LiPtZr3Hf3 (R3) was studied in HSE12s+SOC, where its volume equals 20.5 Å³/atom.
Within WC, BaNiCl6 (R-3m) is found to have an onset of strong absorption (10 per μm) of 0.854 eV, a reflectance at 589 nm of 22.02 %, a refractive index at 589 nm of 1.461, an extinction coefficient at 589 nm of 1.199, a refractive index at 193 nm of 2.148 and an extinction coefficient at 193 nm of 0.454.
Within LDA, Si2H2Cl4 (P21/c) is found to have a volume of 20.4 Å³/atom.
Sn2AlIn2Mg (Ibam) was studied in LDA (remark: doubtful), where its density of states within about 0.4 eV of the Fermi level equals 0.347 states/eV per atom.
MnRb2Cl6 (Fm-3m) (parallel spin configuration) was studied in BEEF-vdW, where its largest spin moment on one atom equals 2.879 μB.
Au2Ni3Ti (Cmmm) was studied in HSE06, where its calculated band gap equals 0.00 eV.
Within LDA, Mn6CrTa5 (Immm) is found to have a density of states within about 0.4 eV of the Fermi level of 0.820 states/eV per atom.
chalcopyrite CdGeAs2 (I-42d) (+1.5% biaxial strain in the (110) plane) was studied in LC-ωPBE, where its calculated band gap equals 4.52 eV. Experimentally, unstrained CdGeAs2 (I-42d) has a band gap of 0.57 eV.
Within TM, manganese monoxide (P63mc) (constrained to the CdO lattice) is found to have a net magnetic moment of 2.50 μB/atom.
Ni5Co4Mo3 (P4/mmm) (uniaxially strained by -0.75% along [110]) was studied in PBEsol, where its volume equals 11.3 Å³/atom.
Within rVV10, RuPtNiAl (F-43m) (remark: without LO-TO splitting) is found to have a highest zone-center phonon frequency of 250 cm-1.
Within PBEsol, PbCd5S3Se3 (P3m1) is found to have a formation energy of -0.52 eV/atom.
ZrHf2Ca2O8 (C2/m) was studied in HSE06, where its calculated band gap equals 5.59 eV.
Mn2CoMg (F-43m) was studied in r2SCAN (remark: not the ground state), where its calculated band gap equals 0.00 eV.
Within PBEsol, PbLi2I4 (Imma) is found to have a bulk modulus of 21 GPa.
Within r2SCAN+rVV10, molybdenum trisulphide (Pnma) (+2.4% (001) biaxial strain) is found to have a mean electron effective mass of 1.33 m_e.
rock-salt yttrium antimonide (Fm-3m) (constrained to the USb lattice) was studied in PBEsol, where its density of states within about 0.2 eV of the Fermi level equals 0.149 states/eV per atom.
Within r2SCAN, ordered Hg0.5Zn0.5Se (Cm) (ε = +1.5% along [11-20], all other strain components zero) is found to have an energy relative to the unstrained cell of 1.417 meV/atom and a uniaxial stress, positive in tension of 1.234 GPa.
NiRu3Si4 (R3) was studied in r2SCAN (remark: doubtful: it includes the strain energy of another functional's geometry), where its formation energy equals -0.56 eV/atom.
Within r2SCAN, Pt2CoMo (Pmm2) (up-up-down-down magnetic structure) is found to have a density of states within about 0.4 eV of the Fermi level of 0.639 states/eV per atom and a largest spin moment on one atom of 2.181 μB.
SnAgMn2S4 (I-4) was studied in MACE-MPA-0 (machine-learned potential), where its bulk modulus equals 48 GPa.
MoY3O6 (R-3) (+1% (10-10) biaxial strain) was studied in r2SCAN (remark: doubtful: a missing or small moment may come from starting with too little spin, or none), where its lattice constant c equals 9.510 Å, its density equals 5.753 g/cm³, its mean distance to the nearest neighbour equals 2.132 Å, its shortest distance from Mo to its first shell of neighbours equals 1.975 Å, its longest distance from Mo to its first shell of neighbours equals 2.202 Å and its strain normal to the (10-10) plane equals -1.405 %.
Within AM05, SnPt4Sc5 (P4/mmm) is found to have a calculated band gap of 0.00 eV.
Within r2SCAN, HgPb4Se5 (I4/mmm) is found to have a density of states within about 0.2 eV of the Fermi level of 0.058 states/eV per atom.